Calculated properties

| Compound | Space group | System | Theory | Result | expt. |
|---|---|---|---|---|---|
| normal spinel Mg₂TiO₄ | - | same cell size and shape as Fe₂TiO₄ | PBEsol | νH 0.277; polycrystalline P-wave velocity 8.584 km/s; transverse elastic wave velocity in the polycrystal 4.767 km/s; Debye temperature from elastic constants 720.5 K | unstrained Mg2TiO4 (spinel, Fd-3m): longitudinal speed of sound 8.48 km/s (polycrystal), transverse speed of sound 4.67 km/s (polycrystal) |
| ordered W₀.₅Mo₀.₅S₂ | Pm | under biaxial strain of +1.5% in the (001) plane | GFN1-xTB (tight binding) | volume per atom 17.6 Å³/atom | - |
| bütschliite K₂CaC₂O₆ | - | under biaxial strain of +1.5% in the (0001) plane | MACE-MPA-0 (machine-learned potential) | volume per atom 14.8 Å³/atom | unstrained K2CaC2O6 (R-3m): volume 13.83 Å³/atom (diffraction) |
| Zr₃Mo₃GaSn | R3 | - | LDA | calculated VBM–CBM gap 0.00 eV | - |
| WMo3S6Se2 | Pm | +1% uniaxial strain along [010] | GW (G0W0 from PBE) | calculated VBM–CBM gap 1.24 eV | - |
| In₄NPAs₂ | R3m | -1.5% uniaxial strain parallel to [0001] | GFN1-xTB (tight binding) | energy relative to the unstrained structure 1.070 meV per atom; uniaxial normal stress (compression negative) -0.980 GPa | - |
| GdFe₆Ge₅Si | Cmcm | - | PBE+U | largest single-site spin moment (m_max) 6.950 μ_B | - |
| Bi₂Sb₂S₃Se₃ | R3m | at 3 gigapascals | HSE03 | calculated VBM–CBM gap 0.38 eV | - |